ZrPt2In (space group Fm-3m) | r²SCAN | density: 13.66 g/cm³ | mean distance to the nearest neighbour: 2.866 Å | lattice constant a: 6.619 Å | mean distance from the Zr site to its 8 nearest neighbours: 2.866 Å
Sr2TiNbO6 (space group I4/m), +3% uniaxial strain along [110] | r²SCAN | density of states within about 0.2 eV of the Fermi level: 0.224 states/eV per atom | energy relative to the unstrained cell: 9.287 meV/atom | uniaxial stress, positive in tension: 7.652 GPa
Nb5Cu (space group Cmmm), on the lattice of V5Cu | HSE (remark: without LO-TO splitting) | top optical phonon: 346 cm-1
SnZrSe4 (space group I-4) | GGA-PBEsol | shear modulus (Hill average): 6.21 GPa | Young's modulus (Hill average): 16.09 GPa | elastic constant C11: 17.60 GPa | elastic constant C12: 6.68 GPa | elastic constant C13: 14.14 GPa
AlBN2 (space group P-4m2), +0.75% shear strain between [100] and [001] | RS-DDH | calculated smallest direct gap: 4.808 eV
As4Se3 (tetraarsenic triselenide) (space group R-3m), at 1.5 GPa | r2SCAN+D3(BJ) | lattice constant a: 3.742 Å | lattice constant c: 37.95 Å | density: 5.810 g/cm³ | mean distance to the nearest neighbour: 2.602 Å | shortest distance from As to its first shell of neighbours: 2.518 Å | longest distance from As to its first shell of neighbours: 2.769 Å
PtCu3 (space group C2/m) | r²SCAN | lowest optical phonon at the zone centre (negative if imaginary): 99.07 cm⁻¹
Cs2CaGeCl6 (space group Fm-3m) | PET-MAD-S 1.6 (machine-learned potential) | volume: 31 Å³/atom
KLaSe2 (space group P-3m1) | GGA-PBEsol (remark: without LO-TO splitting) | top optical phonon: 176 cm-1
BaLaPd2P2 (space group P-3m1) | r²SCAN | density of states within about 0.2 eV of the Fermi level: 0.246 states/eV per atom | Drude plasma energy (mean over directions): 3.516 eV | Drude plasma energy (in the basal plane): 4.286 eV | Drude plasma energy (along c): 0.591 eV | resistivity times mean free path, ρλ (mean over directions): 27.15 10⁻¹⁶ Ω m² | resistivity times mean free path, ρλ (in the basal plane): 18.28 10⁻¹⁶ Ω m²
InAl3Sb4 (space group Cm) | optB86b-vdW (remark: doubtful: it includes the strain energy of another functional's geometry) | energy of formation: -0.1 eV/atom
MgSiF6 (space group Fm-3m) | RPA@r2SCAN | energy of formation: -3.6 eV/atom
ZnLaScCd (space group I-4m2), on the lattice of MgLaScCd | HSE | lowest optical phonon at the zone centre (negative if imaginary): 79.05 cm⁻¹
IrSiGe (space group Pmn2_1) | vdW-DF-cx (remark: doubtful: it includes the strain energy of another functional's geometry) | energy of formation: -0.3 eV/atom
CaLa2AlO (space group P4/mmm) | LDA | volume: 23 Å³/atom
Ti6PdSn (space group Pm-3) | HSE | energy of formation: -0.3 eV/atom
Zr2VIn3 (space group R-3m) | PET-OMat-S (machine-learned potential) | bulk modulus: 84 GPa
MnRh2Al3 (space group P4/mmm) | r²SCAN (remark: doubtful) | elastic constant C44: 127.5 GPa | Poisson's ratio (Hill average): 0.235 | longitudinal speed of sound in a polycrystal: 6.395 km/s | transverse speed of sound in a polycrystal: 3.765 km/s | elastic Debye temperature: 523.6 K
FePtNi10 (space group C2/m) | EAM (force field) | volume: 11 Å³/atom
LiLa2AuO2Te2 (space group P-4m2), -0.75% biaxial strain in the (001) plane | MACE-MPA-0 (machine-learned potential) | energy relative to the unstrained cell: 0.816 meV/atom | mean in-plane stress, positive in tension: -0.806 GPa
Cu2ZnSiSSe3 (space group Cm), -0.8% biaxial strain in the (001) plane | GGA-PBEsol | volume: 20 Å³/atom
Zn2GaPN4 (space group I-4) | optPBE-vdW | volume: 11 Å³/atom
ordered In0.25Ga0.75N (space group Pm) | r²SCAN | calculated smallest direct gap: 1.361 eV; vs experiment: In0.25Ga0.75N (alloy, P63mc): band gap 2.55 eV (film, 105 nm, 295 K, optical transmission)
La2CuPS5 (space group Ima2) | PET-OMat-S (machine-learned potential) | volume: 21 Å³/atom